First-principles data

r²SCAN gives Hf₆InN (space group R-3) an E_form of -0.6 eV atom⁻¹.
HSE06 predicts that ZnMnFe4O8 (space group F-43m) has an E_form of -1.8 eV atom⁻¹.
r²SCAN predicts that Tm7IrS5 (space group Cmc21) has an E_form of -1.9 eV atom⁻¹.
r²SCANh gives N₂WY (space group P-1) an E_form of -1.0 eV atom⁻¹.
r²SCAN gives delta′-Ti2N (space group I41/amd) an E_form of -1.4 eV atom⁻¹. As measured, Ti2N (P42/mnm) has a formation enthalpy of -397.4 kJ/mol (handbook value quoted as experimental).
r²SCAN predicts that Cu₂Ga₂SeTe₃ (space group C2) has an E_form of -0.4 eV atom⁻¹.
r²SCAN+rVV10 predicts that BaNi2In9 (space group P6/mmm) has an E_form of -0.3 eV atom⁻¹.
r²SCANh predicts that Ba2Ge2Se5 (space group Pnma) has an E_form of -1.3 eV atom⁻¹.